Simulation summary

With HSE06, we obtain for SrHfO3 in Imma a calculated minimum direct band gap of 5.72 eV, a calculated Eg (with SOC) of 5.62 eV and a calculated SOC-corrected minimum direct gap of 5.64 eV. In experiments on SrHfO3 (Pnma), the band gap is 6.1 eV (film, spectroscopic ellipsometry). In experiments on SrHfO3 (cubic perovskite, Pm-3m), the band gap is 6.1 eV. With HSE06, we obtain for Sb2O3 in Pccn a calculated minimum direct band gap of 3.19 eV, a calculated Eg (with SOC) of 3.18 eV and a calculated SOC-corrected minimum direct gap of 3.18 eV. As measured, it has an optical gap of 3.32 eV (taking the transition as direct, at an unstated temperature, by diffuse reflectance, on a powder) and a band gap of 3.32 eV (powder, UV-Vis diffuse reflectance). Calculations on HfCoRbS3 in #11 with HSE06 yield a calculated minimum direct band gap of 1.35 eV and a calculated Eg (with SOC) of 1.23 eV. With HSE06, we obtain for Tl2PdPt3S6 in P-3m1 a calculated minimum direct band gap of 0.84 eV, a calculated Eg (with SOC) of 0.71 eV and a calculated SOC-corrected minimum direct gap of 0.76 eV.